(11-20)-oriented ordered In0.5Ga0.5Sb surface (P3m1, trigonal), t_film = 6.7 Å
functional: DFT (PBEsol)
IP: 4.92 eV

(10-10)-oriented Nb2C surface (P-3m1, trigonal), t_film = 13.5 Å
functional: MACE-MPA-0 (machine-learned potential)
surface energy σ: 2.72 J/m²

(100)-oriented IrK4O4 surface (I4/m, tetragonal), t_film = 15.6 Å
functional: PW91
IP: 1.10 eV

ordered Ge0.5Si0.5O2 (P-421m, tetragonal), aluminum-for-silicon substitution (AlSi), 1 out of 4
functional: DFT (PBEsol)
remark: doubtful: it includes the strain energy of another functional's geometry
energy of substitution: 1.08 eV

Sn3SSe5 (R3, rhombohedral), free-standing 2D crystal, number of layers: 2
functional: PBE+rVV10L
remark: doubtful
E_vac − E_CBM: 5.36 eV

(11-20)-oriented ordered In0.4Ga0.2Al0.4As surface (R3m, rhombohedral), t_film = 6.2 Å
functional: PBE+D3(BJ)
remark: doubtful: it includes the strain energy of another functional's geometry
surface energy σ: 0.82 J/m²

GaS (R-3m, rhombohedral), free-standing 2D crystal, number of layers: 2
functional: PBE+D3(BJ)
theoretical band-gap energy: 1.99 eV
experiment: GaS (3-layer polytype, R-3m): band gap = 2.55 eV (film, room-temperature photoluminescence)

(010)-oriented ordered Cd0.25Hg0.25Zn0.5S surface (Cm, monoclinic), t_film = 5.9 Å
functional: r2SCAN meta-GGA
remark: doubtful: it includes the strain energy of another functional's geometry
surface energy σ: 0.36 J/m²